Computed values

* In2N5Sc3 [C2/m], neutral Va_N (next to 3 In and 3 Sc), 30-atom cell: DFT-PBEsol calculated widest gap near the Fermi level 0.528 eV, calculated gap between filled and empty levels 0.000 eV
* GaInPSb [R3m], neutral P_Sb, 28-atom cell: DFT-PBE mean outward shift of the defect site's first shell of neighbours -0.208 Å, largest shift of a host atom 0.218 Å
* BaCaF4 [R-3m], (11-20) surface, 8.3 Å film: PET-OMat-S (machine-learned potential) surface energy 0.32 J/m2
* CrNb3S6 [P6_322], neutral Va_Cr, 40-atom cell: DFT-PBEsol mean outward shift of the defect site's first shell of neighbours 0.027 Å, largest shift of a host atom 0.061 Å
* CdZn2Se3 [P3m1], In substituting for Cd (site 2 of 2), 1 in 6: DFT-PBE (remark: doubtful: the moment doesn't fit the electron count, so bands are partly filled on this k-mesh) calculated widest gap near the Fermi level 0.465 eV, calculated gap between filled and empty levels 0.000 eV
* galena (PbS) [Fm-3m], (110) surface, 18.8 Å film: DFT (r2SCAN) calculated band gap 0.28 eV; vs experimental value: bulk PbS (Fm-3m): band gap = 0.41 eV (powder, diffuse reflectance)
* PbFCl-type OSZr(100) surface, 5.4 Å film: HSE06@PBE ionization energy 6.20 eV
* AgMg2Zn [Fm-3m]: DFT (r2SCAN) density of states within about 0.4 eV of the Fermi level 0.248 states/eV per atom
* CuOTeV(100) surface [P4/nmm], 3.6 Å film: DFT-PBEsol work function 3.92 eV
* MgO2Zn(010) surface [Pmc2_1], 5.6 Å film: DFT-PBEsol surface energy 1.24 J/m2
* CoLiSc2 [Fm-3m], neutral Li_Sc, 32-atom cell, from the pure elements: DFT (r2SCAN) defect formation energy 1.27 eV
* NbScSi2Te8 [Cm]: DFT-PBEsol calculated gap between filled and empty levels 0.000 eV
* Ta6NbC7 [R-3m]: SevenNet-0 (machine-learned potential) bulk modulus 311 GPa
* In2SSe [R3m], 2D form, 2 layers: GLLB-SC calculated band gap 2.14 eV
* In3GaSe3S [P3m1], neutral Ga vacancy, 32-atom cell, from the pure elements: DFT (LDA) (remark: doubtful: it includes the strain energy of another functional's geometry) defect formation energy 2.38 eV
* CCr2O(11-20) surface [P-6m2], 5.4 Å film: DFT-PBE (remark: doubtful) calculated band gap 0.00 eV
* TaTe4Zr [P-3m1], Nb_Ta, 1 in 4: DFT-PBE (remark: doubtful: it includes the strain energy of another functional's geometry) substitution energy -0.33 eV
* GaN3Sc2 [Immm], S_N (site 1 of 2), 1 in 15: DFT-PBEsol lattice constant a 3.137 Å, lattice constant b 4.543 Å, lattice constant c 9.344 Å, mean distance from the doped site to its 6 nearest neighbours 2.433 Å, change in volume per atom 3.901 %
* BrPbS2Sb(100) surface [C2/m], 13.7 Å film: WC ionization energy 5.14 eV
* HfSe6Zr2 [R-3], 2D form, 3 layers: DFT-PBE electron affinity 5.21 eV
* FeMn(110) surface [P4/mmm], 8.6 Å film: DFT-PBE (remark: doubtful) work function 3.97 eV
* BaTe6Zr [Amm2], 2D form, 1 layer: PBE+D3(BJ) (remark: doubtful) work function 4.43 eV
* O4SiSn(010) surface [Cmmm], 9.7 Å film: DFT-PBE ionization energy 6.93 eV
* GeBi2Te4 [R3m], sheet, 1 layer: vdW-DF2 (remark: doubtful) electron affinity 4.43 eV
* NbO4W(010) surface [Cmmm], 14.1 Å film: DFT-PBEsol work function 4.95 eV
* AuSnY [P6_3mc]: DFT (r2SCAN) lattice constant a 4.670 Å, lattice constant c 7.482 Å; vs experimental value: a = 4.636 Å (X-ray diffraction)
* CaCd2As2 [P-3m1], (11-20) surface, 4.5 Å film: HSE06@PBE calculated smallest direct gap 1.580 eV
* 4H-SZn(10-10) surface, 10.0 Å film: DFT-PBE electron affinity 3.95 eV; vs experimental value: SZn (cubic, F-43m): electron affinity = 3.9 eV (298 K)
* K3P(0001) surface [P6_3/mmc], 20.3 Å film: revPBE+D3(BJ) calculated smallest direct gap 0.431 eV
* Ir2O7Sr3 [Ccce], neutral H_i, 48-atom cell, from the pure elements: DFT (r2SCAN) defect formation energy 0.19 eV
* Al2As4Ga3P(11-20) surface [R3m], 8.1 Å film: DFT-PBE ionization energy 5.20 eV
* TiTaCoAl3 [Amm2]: MACE-MPA-0 (machine-learned potential) bulk modulus 148 GPa